First-principles data

Task: estimate the HSEsol result for a free-standing 2D crystal of Bi1 Sb1 Sn1 Te4 (remark: doubtful).
Answer: ionisation energy 4.69 eV

Task: estimate the DFT (PBEsol) result for a (001) slab of CoWP (cobalt tungsten phosphide) (space group Pnma) (13.4 Å thin film).
Answer: workfunction 4.41 eV

Q: What does r2SCAN meta-GGA give for C1 Ge2 Si1 (space group Pmn2₁)?
A: The average DOS within approximately ±0.4 eV of the Fermi level is 0.231 states/eV per atom.

Task: estimate the DFT (PBEsol) result for double perovskite barium yttrium tantalate (space group Fm-3m).
Answer: cell volume per atom 14.9 Å³/atom

Task: estimate the WC result for CuAu-ordered Ga₀.₅Al₀.₅As (space group P-4m2).
Answer: calculated energy gap 0.96 eV

Q: What does vdW-DF-cx give for a neutral Zr vacancy in C1 Hf2 N2 Zr1 (space group Imm2) ((001) biaxial strain ε = -1% (indexed on the ordered crystal's axes), 30 atoms per cell)?
A: The average DOS within approximately ±0.4 eV of the Fermi level is 0.206 states/eV per atom.

Q: What does DFT-LDA give for neutral H in an interstitial position in Ti₂CSn MAX phase (space group P6₃/mmc) (supercell of 32 atoms)?
A: The average DOS within approximately ±0.4 eV of the Fermi level is 0.468 states/eV per atom.

In experiments on AlAs (F-43m), the electron affinity is 3.5 eV (approximate value).
Q: What does PBEsol+D3 give for the (110) surface of zinc-blende AlAs (space group F-43m) (4.1 Å film)?
A: The EA is 3.63 eV.

Task: estimate the DFT (PBEsol) result for a neutral Ge vacancy (site 3 of 7) in PbGe₇ (lead germanide) (space group P3m1) (supercell of 32 atoms) (remark: doubtful).
Answer: average DOS within approximately ±0.4 eV of the Fermi level 0.234 states/eV per atom

Task: estimate the DFT (PBEsol) result for a (100) slab of C1 N1 Ti4 (space group I-4m2) (6.2 Å thin film).
Answer: workfunction 3.56 eV

Task: estimate the rVV10 result for Al2 Ga1 In2 N6 Sc1 (space group Cm) (remark: doubtful: it includes the strain energy of another functional's geometry).
Answer: formation energy referenced to the P31m phases of In₂GaAl₃N₆ and In₂GaSc₃N₆ -9.395 meV/atom

Q: What does r2SCAN+rVV10 give for a free-standing 2D crystal of HfSn₃S₈ (hafnium tin sulfide) (space group P-3m1) (3-layer-thick film)?
A: The ionisation energy is 7.00 eV.

Task: estimate the DFT (PBE) result for K₂Pd₃Te₄ (potassium palladium telluride) (space group Fddd).
Answer: hole effective mass (harmonic mean over directions) 0.687 m_e

Task: estimate the DFT-LDA result for a (0001) slab of intermetallic LuAl₃ (space group P6₃/mmc) (9.2 Å thin film).
Answer: average DOS within approximately ±0.2 eV of the Fermi level 0.649 states/eV per atom

Task: estimate the DFT (PBE) result for the (10-10) surface of hexagonal NiSe (space group P63/mmc) (12.5 Å film).
Answer: calculated energy gap 0.00 eV

Q: What does DFT (PBEsol) give for the (11-20) surface of NaNbO3 (space group R3c) (5.5 Å film)?
A: The mean nearest-neighbour distance is 1.970 Å, the slab thickness d between the centres of the outermost atoms is 4.332 Å and the minimum distance between any two atoms is 1.780 Å.

Measurements on Pd (fcc, Fm-3m) find a mean surface energy of 2.1 J/m².
Task: estimate the EAM (force field) result for the (110) surface of Pd (space group Fm-3m) (12.5 Å film).
Answer: γ_surf 1.48 J/m^2

Q: What does RPBE give for a neutral native Au interstitial in intermetallic ScAu₃ (space group P6₃/mmc) (supercell of 24 atoms)?
A: The average DOS within approximately ±0.4 eV of the Fermi level is 0.486 states/eV per atom.

Task: estimate the DFT (PBE) result for intermetallic NaW₇ (space group P-4m2).
Answer: theoretical density 16.48 g/cm^3, mean nearest-neighbour distance 2.616 Å, lattice parameter a 5.071 Å, lattice parameter c 5.133 Å, mean separation ⟨d⟩ between sodium and its 12 closest neighbors 2.935 Å and mean separation ⟨d⟩ between tungsten and its 12 closest neighbors 2.903 Å

Experimentally, Al4CO4 (Cmc21) has a formation enthalpy of -2.652 eV/atom (powder, 298.15 K, vapour pressure measurements).
Task: estimate the DFT (PBEsol) result for aluminium tetraoxycarbide (Al₄CO₄) (space group Cmc2₁).
Answer: formation energy -2.33 eV atom⁻¹

Task: estimate the r2SCAN+D3(BJ) result for Sb4SeS2Te3 (space group P1).
Answer: calculated energy gap 0.41 eV

Q: What does PBE+D3(BJ) give for BiTeCl (space group P63mc)?
A: The cell volume per atom is 32.2 Å³/atom.

Q: What does PET-OMAD-S+D3(BJ) (machine-learned potential) give for Sb incorporated on the Se sublattice (site 2 of 3) in ordered MoSe₁.₅Te₀.₅ (space group P3m1) (biaxial ε∥ = -1.5% on (0001), doping level 1/27)?
A: The energy of substitution is 1.36 eV.

Experimentally, TlCl (Pm-3m) has a smallest direct gap of 3.42 eV.
Q: What does PBE0@PBE give for thallous chloride (TlCl) (space group Fm-3m)?
A: The calculated lowest direct bandgap is 4.033 eV.